{"compound": "InNaO", "space_group": "P4/mmm", "system": "+1.5% biaxial strain in the (001) plane, other dimensions held", "method": "DFT (PBE)", "calculated electronic band gap [eV]": 0.00}
{"compound": "wurtzite GaP", "space_group": "P63mc", "system": "in the unit cell of AlP", "method": "DFT (PBEsol)", "calculated electronic band gap [eV]": 1.21, "experiment": "GaP (P63mc): band gap 2.19 eV (nanostructure, film, 10 K, photoluminescence excitation)"}
{"compound": "PtPdNi2Ge4", "space_group": "Pm", "system": "+2.25% biaxial (001) strain at constant perpendicular cell length", "method": "BLYP", "calculated electronic band gap [eV]": 0.00}
{"compound": "zincblende InP", "method": "GW (G0W0 from LDA)", "calculated direct gap Eg,dir [eV]": 0.992, "experiment": "band gap 1.29 eV (zinc-blende)"}
{"compound": "marcasite-type CoSb2", "method": "DFT (r2SCAN)", "remark": "doubtful: it includes the strain energy of another functional's geometry", "E_form [eV per atom]": -0.10, "experiment": "CoSb2 (P21/c): formation enthalpy -54 kJ/mol (298 K)"}
{"compound": "Ga2AlInSb4", "space_group": "Pmm2", "system": "+3% [010] uniaxial strain", "method": "DFT (PBE)", "volume per atom [A^3/atom]": 32.2}
{"compound": "LiCaN", "space_group": "Pnma", "system": "+2% biaxial (001) strain at constant perpendicular cell length", "method": "DFT (PBEsol)", "ΔE vs. the undeformed cell [meV per atom]": 5.433, "average in-plane normal stress (+ tensile, − compressive) [GPa]": 3.337}
{"compound": "Nb2CSn MAX phase", "method": "PET-MAD-S 1.6 (machine-learned potential)", "wavenumber of the lowest-lying optical phonon at the Brillouin zone centre (negative if imaginary) [1/cm]": 65.75}
{"compound": "ordered W0.75Mo0.25O2", "space_group": "P-6m2", "method": "rVV10", "wavenumber of the lowest-lying optical phonon at the Brillouin zone centre (negative if imaginary) [1/cm]": 16.29}
{"compound": "Fe2Co3Pt3", "space_group": "P4mm", "system": "-0.5% [100] uniaxial strain", "method": "DFT (LDA)", "DOS within ~0.2 eV of EF [states/eV per atom]": 0.889, "spin polarization near EF [%]": -26.87, "highest spin magnetic moment among all atomic sites [μ_B]": 2.922}
{"compound": "ordered Mg0.2Zn0.8S", "space_group": "R3m", "system": "+3% biaxial (0001) strain at constant perpendicular cell length", "method": "DFT (PBE)", "static dielectric constant κ": 9.9}
{"compound": "hexagonal WC", "method": "PBE+rVV10L", "volume per atom [A^3/atom]": 10.5, "experiment": "volume 10.38 Å³/atom (diffraction)"}
{"compound": "Cd3Al", "space_group": "P4/mmm", "system": "on the lattice of Ga3Al", "method": "DFT (LDA)", "wavenumber of the lowest-lying optical phonon at the Brillouin zone centre (negative if imaginary) [1/cm]": 63.95}
{"compound": "h-BN", "space_group": "P63/mmc", "method": "optB88-vdW", "volume per atom [A^3/atom]": 9.0, "experiment": "volume 9.04 Å³/atom (diffraction)"}
{"compound": "WMoO6", "system": "sheet, +2% uniaxial strain in its plane, at right angles to a shortest lattice vector, other dimensions held", "method": "HSE06@PBE", "remark": "doubtful", "ionization potential [eV]": 10.03}
{"compound": "LiI", "space_group": "P63mc", "system": "-1.2% (0001) biaxial strain", "method": "HSE06@PBE", "calculated direct gap Eg,dir [eV]": 5.268, "experiment": "LiI (P63mc): optical gap 6.12 eV (film, exciton spectrum)"}